Computed values

CsRbAg2HfSe4 in P2
functional: r2SCAN+rVV10 shifted to the HSE06 gap
refractive index at 589 nm (nearly perpendicular to the ab plane): 2.38
refractive index at 589 nm (along b): 2.41
refractive index at 589 nm (at 8° from a): 2.42

AlAsO4 in Cmmm
functional: r2SCAN shifted to the HSE06 gap
refractive index at 589 nm (along a): 1.90
refractive index at 589 nm (along b): 1.84
refractive index at 589 nm (along c): 1.93
expt.: AlAsO4 (P3121): refractive index 1.591 (at 589 nm, in the basal plane); AlAsO4 (alloy, P42/mnm): refractive index 1.95 (at 589 nm, along c)

CaSnO3 (calcium stannate) in P2_1/c
functional: r2SCAN shifted to the HSE06 gap
refractive index at 589 nm (at 21° from c): 1.89
refractive index at 589 nm (along b): 1.93
refractive index at 589 nm (at 15° from a): 1.94

KCrUO6(NO3) in P2_1/c
functional: r2SCAN shifted to the HSE06 gap
refractive index at 589 nm (at 21° from a): 1.88
refractive index at 589 nm (along b): 1.90
refractive index at 589 nm (at 14° from c): 1.93

PaPu2O8 in P1
functional: r2SCAN shifted to the HSE06 gap
refractive index at 589 nm (at 37° from b): 2.23
refractive index at 589 nm (at 38° from c): 2.27
refractive index at 589 nm (at 16° from a): 2.29

C19H16FeOS in P1
functional: r2SCAN+rVV10 shifted to the HSE06 gap
refractive index at 589 nm (perpendicular to the ac plane): 1.72
refractive index at 589 nm (at 31° from a): 1.92
refractive index at 589 nm (at 18° from c): 2.05

NaSr3Br7 in Cmcm
functional: r2SCAN+rVV10 shifted to the HSE06 gap
refractive index at 589 nm (along a): 1.77
refractive index at 589 nm (along b): 1.77
refractive index at 589 nm (along c): 1.78

CsNpWO6 in Imma
functional: r2SCAN shifted to the HSE06 gap
refractive index at 589 nm (along a): 2.34
refractive index at 589 nm (along b): 2.30
refractive index at 589 nm (along c): 2.42

Sr2LuSbO6 in R-3
functional: r2SCAN shifted to the HSE06 gap
refractive index at 589 nm (across c): 1.92
refractive index at 589 nm (along c): 1.90

La3BiTe3 in R-3
functional: r2SCAN shifted to the HSE06 gap with spin–orbit coupling
refractive index at 589 nm (across c): 3.65
refractive index at 589 nm (along c): 3.66

Rb2Sr2TeO6 in C2/m
functional: r2SCAN shifted to the HSE06 gap
refractive index at 589 nm (nearly perpendicular to the ab plane): 1.70
refractive index at 589 nm (at 7° from a): 1.73
refractive index at 589 nm (along b): 1.73

Nd2Hf2O5S2 in I4/mmm
functional: r2SCAN shifted to the HSE06 gap
refractive index at 589 nm (across c): 2.26
refractive index at 589 nm (along c): 2.24

Tl2TiI2Cl4 in I4/mmm
functional: r2SCAN+rVV10 shifted to the HSE06 gap
refractive index at 589 nm (across c): 2.65
refractive index at 589 nm (along c): 2.62

In2Ti2O7 in C2/m
functional: r2SCAN shifted to the HSE06 gap
refractive index at 589 nm (at 32° from c): 2.00
refractive index at 589 nm (along b): 2.02
refractive index at 589 nm (at 21° from a): 2.06

SrRhAsO6 in P312
functional: r2SCAN shifted to the HSE06 gap
refractive index at 589 nm (across c): 1.56
refractive index at 589 nm (along c): 2.38

Na4UO2(CO3)3 (sodium uranyl tricarbonate) in Cc
functional: r2SCAN shifted to the HSE06 gap
refractive index at 589 nm (nearly perpendicular to the ab plane): 1.62
refractive index at 589 nm (at 7° from a): 1.72
refractive index at 589 nm (along b): 1.72
expt.: Na4UO2(CO3)3 (phase not stated): refractive index 1.645 (at 589 nm, middle principal value)

C10H10F6N2O4 in P2_1/c
functional: r2SCAN+rVV10 shifted to the HSE06 gap
refractive index at 589 nm (at 24° from c): 1.51
refractive index at 589 nm (along b): 1.63
refractive index at 589 nm (at 13° from a): 1.63

Li5CuSe3 in C2/c
functional: r2SCAN shifted to the HSE06 gap
refractive index at 589 nm (perpendicular to the bc plane): 2.25
refractive index at 589 nm (along b): 2.28
refractive index at 589 nm (along c): 2.33

S (sulfur) in C222_1
functional: r2SCAN+rVV10 shifted to the HSE06 gap
refractive index at 589 nm (along a): 2.43
refractive index at 589 nm (along b): 2.29
refractive index at 589 nm (along c): 2.98
expt.: S (Fddd): refractive index 2.038 (native sulphur); S (α, orthorhombic, Fddd): refractive index 2.0377 (at 589 nm, orthorhombic)

Li4RhSnO6 in C2
functional: r2SCAN shifted to the HSE06 gap
refractive index at 589 nm (at 5° from a): 1.24
refractive index at 589 nm (nearly perpendicular to the ab plane): 2.19
refractive index at 589 nm (along b): 4.20

La3NSe3 in P2_1/c
functional: r2SCAN+rVV10 shifted to the HSE06 gap
refractive index at 589 nm (along b): 2.81
refractive index at 589 nm (at 21° from c): 2.83
refractive index at 589 nm (at 16° from a): 2.87

NaLi2Tl3Br6 in C2/m
functional: r2SCAN+rVV10 shifted to the HSE06 gap
refractive index at 589 nm (at 52° from a): 2.09
refractive index at 589 nm (along b): 2.10
refractive index at 589 nm (at 34° from c): 2.22

MnTaO4 in C2/m
functional: r2SCAN+U shifted to the HSE06 gap
refractive index at 589 nm (at 7° from a): 2.01
refractive index at 589 nm (along b): 2.19
refractive index at 589 nm (nearly perpendicular to the ab plane): 2.26

Sr2IBrF2 in P4mm
functional: r2SCAN shifted to the HSE06 gap with spin–orbit coupling
refractive index at 589 nm (across c): 1.87
refractive index at 589 nm (along c): 1.83

Rb3Pr2SmSe6 in C2/m
functional: r2SCAN+rVV10 shifted to the HSE06 gap
refractive index at 589 nm (perpendicular to the ab plane): 2.32
refractive index at 589 nm (along b): 2.49
refractive index at 589 nm (along a): 2.49

CuMnSbO6 in P42nm
functional: r2SCAN+U shifted to the HSE06 gap
refractive index at 589 nm (across c): 3.47
refractive index at 589 nm (along c): 3.27

K2AgCl2F2 in Cmce
functional: r2SCAN shifted to the HSE06 gap
refractive index at 589 nm (along a): 2.03
refractive index at 589 nm (along b): 2.52
refractive index at 589 nm (along c): 2.56

SrGeOsO6 in C2
functional: r2SCAN shifted to the HSE06 gap
refractive index at 589 nm (nearly perpendicular to the bc plane): 2.13
refractive index at 589 nm (along b): 2.28
refractive index at 589 nm (at 6° from c): 2.62

Cm6WO12 in R-3
functional: r2SCAN shifted to the HSE06 gap
refractive index at 589 nm (across c): 2.25
refractive index at 589 nm (along c): 2.22

C14H20O3 in P-1
functional: r2SCAN+rVV10 shifted to the HSE06 gap
refractive index at 589 nm (at 35° from a): 1.62
refractive index at 589 nm (at 38° from c): 1.63
refractive index at 589 nm (at 49° from b): 1.69

RaZnAsF in P4/nmm
functional: r2SCAN shifted to the HSE06 gap
refractive index at 589 nm (across c): 3.16
refractive index at 589 nm (along c): 2.67

K2Ru(OH)6 in P-1
functional: r2SCAN shifted to the HSE06 gap
refractive index at 589 nm (at 42° from c): 1.80
refractive index at 589 nm (at 48° from b): 1.80
refractive index at 589 nm (at 18° from a): 1.90